DFT results

compound; symmetry; case; functional; result; lab value
rock-salt TaC; Fm-3m; +1.5% uniaxial strain along [110]; DFT-LDA; "mean density of states in a window of roughly ±0.2 eV centred on EF 0.311 states/eV per atom; average band velocity magnitude at EF 9.469 10⁵ m/s; Drude ħω_p (rms average over x, y and z) 8.278 eV; ρ × λ (directional average) 6.935 10⁻¹⁶ Ω m²; strain energy 3.499 meV/atom; stress along the uniaxial loading direction (positive for tension) 7.074 GPa"; unstrained TaC (Fm-3m): plasma energy = 7.9 eV (fit to optical phase data)
HfNbN2; Pmm2, #25; -; HSE12s; calculated band gap 0.00 eV; -